Computed values

Within r2SCAN meta-GGA, Ac2O3 (space group P-3m1) is found to have a bulk modulus B_0 of 108 GPa. Within r2SCAN meta-GGA, Ho2W2C3 (space group No. 12) is found to have a bulk modulus B_0 of 184 GPa. ScOsGe (space group No. 189) was studied in r2SCAN meta-GGA, where its bulk modulus B_0 equals 179 GPa. YMoB4 (space group No. 55) was studied in r²SCAN+rVV10, where its bulk modulus B_0 equals 224 GPa. MgTa2O6 (magnesium tantalate) (space group No. 7) was studied in r²SCAN+U, where its bulk modulus B_0 equals 130 GPa. Experiment gives MgTa2O6 (P42/mnm) a bulk modulus of 205.8 GPa (powder, high-pressure synchrotron X-ray diffraction). spinel disodium tungstate was studied in r²SCAN+U, where its bulk modulus B_0 equals 60 GPa. Y2ScN3 (space group No. 164) was studied in r2SCAN meta-GGA, where its bulk modulus B_0 equals 181 GPa. Within r2SCAN meta-GGA, pyrite iridium dioxide is found to have a bulk modulus B_0 of 321 GPa. RhCu4 (space group No. 87) was studied in r2SCAN meta-GGA, where its bulk modulus B_0 equals 182 GPa. HfNbInC (space group No. 164) was studied in r2SCAN meta-GGA, where its bulk modulus B_0 equals 154 GPa. Mn3Fe3Ga2 (space group No. 47) was studied in r2SCAN meta-GGA, where its bulk modulus B_0 equals 121 GPa. scheelite-type silver perrhenate was studied in r²SCAN+rVV10, where its bulk modulus B_0 equals 56 GPa. In the lab, AgReO4 (I41/a) shows a bulk modulus of 31 GPa. Within r2SCAN meta-GGA, Cu2ZnSnS4 (copper zinc tin sulfide) (space group No. 31) is found to have a bulk modulus B_0 of 76 GPa. In the lab, Cu2ZnSnS4 (ordered kesterite, I-4) shows a bulk modulus of 74 GPa (300 K, high-pressure powder XRD). Within r²SCAN+rVV10, Pr4SiSe3 (space group No. 139) is found to have a bulk modulus B_0 of 74 GPa. Within r2SCAN meta-GGA, K2C2O4 (dipotassium oxalate) (space group No. 55) is found to have a bulk modulus B_0 of 37 GPa. Within r2SCAN meta-GGA, Sn5SbTe4 (space group No. 139) is found to have a bulk modulus B_0 of 44 GPa.